crystal & symmetry & system & measured & theory & remark & theoretical band gap [eV] \\
\hline
InGaBi2 & P-4m2 & - & - & GGA-PBEsol & - & 0.00 \\
monoclinic GeSi₃ (010) & P2₁/m, No. 11 & hydrogen-terminated film, 5.8 Å thick & - & HSE & - & 2.84 \\
orthorhombic NbTaSc₂O₈ (001) & Immm, No. 71 & slab thickness = 6.8 Å & - & GGA-PBEsol & - & 3.05 \\
monoclinic AlScGaInO₆ & Cm, No. 8 & - & - & GGA-PBEsol & - & 2.41 \\
monoclinic Y₂GeI₂ & C2/m, No. 12 & - & - & PBE+D3(BJ) & doubtful: the gap is so narrow that the bands may be crossed or inverted & 0.06 \\
monoclinic GaAlIn₂N₄ & Pm, No. 6 & - & - & HSE06@PBE & - & 1.95 \\
CuTaS3 & Pnma & (001) surface, 11.7 Å film & CuTaS3 (Pnma): optical gap 1.0 eV (roughly, at an unstated temperature, by diffuse reflectance, on a powder) & HSE & - & 1.21 \\
VTaNbC3 & Imm2 & (010) surface, 6.6 Å film & - & GGA-PBEsol & - & 0.00 \\
hexagonal SiC (silicon carbide) & P6̄m2, No. 187 & 2D form, 3 layers thick & bulk SiC (phase not stated): band gap 3.3 eV & DFT-LDA & - & 1.92 \\
monoclinic SnSi₂CGe₂ & Cm, No. 8 & - & - & PBE+D3(BJ) & - & 0.00 \\
monoclinic PdPtSe₄ (010) & P2₁/c, No. 14 & slab thickness = 11.8 Å & - & r²SCAN & - & 0.25 \\
monoclinic gallium telluride & - & - & band gap 1.8 eV (layered, 0 K) & HSE06@PBE & - & 1.29 \\